First-principles data

Task: estimate the r²SCAN+rVV10 result for a (101) slab of calcium amide (Ca(NH2)2) (space group #141).
Answer: surface energy 0.33 J/m2

Task: estimate the hybrid DFT (HSE06) result for rhombohedral bismuth triiodide.
Answer: calculated least direct gap 3.09 eV
As measured, BiI3 (R-3) has a smallest direct gap of 1.96 eV (single crystal, spectroscopic ellipsometry).

Q: What does evGW0 give for Mg2Li3SbTe2 (space group #119)?
A: The calculated band gap is 3.34 eV.

Q: What does VASP (PBEsol) give for GaSb-based alloy (AlSb fraction: 10%, dopant: Mg, doping level: 10^18.5/cm³, growth temp.: 525 °C, anion share: 0.2) (remark: in holes, at the solubility limit)?
A: The log10 of the doping limit per cm³ is 19.65.

Q: What does DFT (r2SCAN) give for barium uranate (BaUO4) (space group #166)?
A: The net moment is 0.00 μB/atom.

Q: What does DFT (r2SCAN) give for Mg3Li2F8 (space group #12)?
A: The energy of formation is -3.61 eV/atom.

Q: What does RPBE give for antiperovskite AlLa3N(100) (space group #221)?
A: The barrier to splitting gaseous H2 in RPBE is 0.15 eV, the transition-state energy for splitting H2 in RPBE is 0.15 eV and the energy of H2's fragments side by side in RPBE is -0.81 eV.

Q: What does r²SCAN+rVV10 give for B2 MgLi(310) (space group #221)?
A: The work function is 3.32 eV.

Q: What does PBEsol with the dimer method give for the Hg PKA in GaP (ε = −2.5%)?
A: The barrier against return is 0.124 eV.

Task: estimate the VASP (PBEsol), unrelaxed result for Al3Sc alloyed with 3% Si occupying Al sites.
Answer: antiphase boundary energy on the glide plane 712 mJ/m², antiphase boundary energy on the cross-slip plane 546 mJ/m² and change of the lattice constant by the solute -0.229 %

Task: estimate the DFT (r2SCAN) result for sodium orthovanadate (Na3VO4) (space group #62).
Answer: energy of formation -2.33 eV/atom
When Na3VO4 (phase not stated) is measured, the formation enthalpy is -420 kcal/mol (298 K).

Task: estimate the DFT code (r²SCAN) result for GaAs:Cd ([Cd] = 10^17.5 cm⁻³, growth temperature 675 °C, anion share 0.4) (remark: an upper limit).
Answer: log10 of the compensating charge per cm³ 12